At the DFT (r2SCAN) level, CuInO (P4322, No. 95) (under an applied pressure of 4.5 GPa) shows a lattice constant a of 4.715 Å, a lattice constant c of 9.100 Å, a density of 6.381 g/cm³, a mean distance to the nearest neighbour of 1.973 Å, a shortest distance from Cu to its first shell of neighbours of 1.820 Å and a longest distance from Cu to its first shell of neighbours of 1.820 Å. At the PET-MAD-S 1.6 (machine-learned potential) level, GaCsF4 (I-4m2, No. 119) shows a lowest optical phonon at the zone centre (negative if imaginary) of -51.58 cm⁻¹. According to PBE+U, layered perovskite potassium tetrafluoromanganate(II) has a net magnetic moment of 0.00 μB/atom. According to DFT (LDA), ScBN2 (P-6m2, No. 187) has a mean Fermi velocity of 2.059 10⁵ m/s. According to DFT (PBE), IrScSi3 (I4mm, No. 107) has an elastic constant C33 of 242.8 GPa, an elastic constant C44 of 35.16 GPa, a Poisson's ratio (Hill average) of 0.363, a longitudinal speed of sound in a polycrystal of 5.304 km/s, a transverse speed of sound in a polycrystal of 2.459 km/s and an elastic Debye temperature of 324.3 K. According to DFT (PBE), half-Heusler SnAuLu (under an applied pressure of 2 GPa) has a volume of 24.0 Å³/atom. Experimentally, SnAuLu (F-43m) at ambient pressure has a volume of 23.58 Å³/atom (diffraction). According to HSEsol, AlInO3 (R32, No. 155) (in the InGaO3 lattice) has a calculated band gap of 3.35 eV. At the DFT (PBE) level, cubic germanium telluride shows a volume of 27.6 Å³/atom. When it is measured, the volume is 26.81 Å³/atom (diffraction). According to DFT (PBEsol), B1 magnesium oxide has a volume of 9.3 Å³/atom. In the lab, it shows a volume of 9.33 Å³/atom (298 K, diffraction). According to DFT (r2SCAN), Be3Cd3S5Se (P3m1, No. 156) (ε = +2% along [0001], all other strain components zero) has a mean electron effective mass of 0.27 m_e. At the DFT (LDA) level, GaAlP2 (P-4m2) (+1% biaxial strain in the (001) plane) shows an energy relative to the unstrained cell of 1.701 meV/atom and a mean in-plane stress, positive in tension of 1.339 GPa. At the MACE-MPA-0 (machine-learned potential) level, Mn4CaEuP4 (P2/m, No. 10) (-1.6% isotropic strain within the (001) plane) shows an energy relative to the unstrained cell of 4.308 meV/atom and a mean in-plane stress, positive in tension of -2.582 GPa. According to DFT (LDA), ordered CsBr0.5I0.5 (P4/mmm, No. 123) has a shear modulus (Hill average) of 12.99 GPa, a Young's modulus (Hill average) of 32.90 GPa, an elastic constant C11 of 39.25 GPa, an elastic constant C12 of 15.29 GPa and an elastic constant C13 of 15.48 GPa. According to DFT (PBEsol), ordered TiSi0.5Ge0.5 (P2/m, No. 10) (-1.5% isotropic strain within the (001) plane) has a longest distance from Si to its first shell of neighbours of 2.855 Å and a strain normal to the (001) plane of 1.317 %. According to DFT (LDA), ordered WS0.5Se1.5 (P3m1, No. 156) (-0.75% isotropic strain within the (0001) plane) has an energy relative to the unstrained cell of 1.788 meV/atom and a mean in-plane stress, positive in tension of -2.071 GPa. At the rVV10 level, InB2N2P (Amm2, No. 38) shows a volume of 14.4 Å³/atom. At the DFT (PBE) level, PtPbCSn (P3m1, No. 156) (under an applied pressure of 12 GPa) shows a lattice constant a of 3.426 Å, a lattice constant c of 14.85 Å, a density of 11.73 g/cm³, a mean distance to the nearest neighbour of 2.311 Å and a mean distance from the Pb site to its first shell of neighbours of 2.236 Å. According to hybrid DFT (HSE06), TiFe2CaO6 (R3, No. 146) has a net magnetic moment of 0.00 μB/atom. According to DFT (PBE), TaSrP2Br (Ima2, No. 46) has a density of states within about 0.2 eV of the Fermi level of 0.228 states/eV per atom. At the DFT (PBEsol) level, a sheet of YSbS3 shows an electron affinity of 4.38 eV. At the HSE06@PBE level, cotunnite strontium fluoride shows a calculated band gap of 9.53 eV. According to DFT (LDA), PdNi3Mn4 (Im-3m, No. 229) (under an applied pressure of 4 GPa) has a density of states within about 0.4 eV of the Fermi level of 0.897 states/eV per atom and a largest spin moment on one atom of 2.982 μB. According to r2SCAN+D3(BJ), In2S2Se (P-3m1, No. 164) (remark: doubtful: it includes the strain energy of another functional's geometry) has a formation energy of -0.51 eV/atom. At the optB88-vdW level, AlIn2 (I4/mmm, No. 139) (remark: doubtful) shows a mean Fermi velocity of 9.970 10⁵ m/s. At the optB88-vdW level, 2H-tungsten ditelluride (P63/mmc, No. 194) shows a mean electron effective mass of 0.47 m_e. According to GFN1-xTB (tight binding), Ge7C (C2/m, No. 12) (+1.5% isotropic strain within the (001) plane) has a volume of 21.6 Å³/atom. According to DFT (PBEsol), Ge2Zr3O10 (R-3m, No. 166) (under an applied pressure of 2 GPa) has a calculated smallest direct gap of 2.032 eV. At the PBE+D3(BJ) level, silver indium oxide (AgInO2) (P4mm, No. 99) shows a density of 7.486 g/cm³, a mean distance to the nearest neighbour of 2.202 Å, a lattice constant a of 4.077 Å, a lattice constant c of 3.398 Å and a mean distance from the Ag site to its 4 nearest neighbours of 2.454 Å. According to DFT (PBE), Ge2SiN4 (P21/m, No. 11) (-1.6% isotropic strain within the (010) plane) has a calculated band gap of 2.77 eV. According to PBE+D3(BJ), In2SbBi (P4mm, No. 99) (ε = +2.25% along [100], all other strain components zero) has a density of states within about 0.2 eV of the Fermi level of 0.288 states/eV per atom, a mean Fermi velocity of 6.306 10⁵ m/s, an energy relative to the unstrained cell of 2.812 meV/atom and a uniaxial stress, positive in tension of 1.620 GPa. According to DFT (r2SCAN), Ge2SiC (P-4m2, No. 115) (-1% isotropic strain within the (001) plane) has a calculated band gap of 0.00 eV. According to SevenNet-0 (machine-learned potential), ordered Sn0.5Ge0.25Si0.25O2 (Cmm2, No. 35) has a shear modulus (Hill average) of 105.2 GPa and a Young's modulus (Hill average) of 267.1 GPa.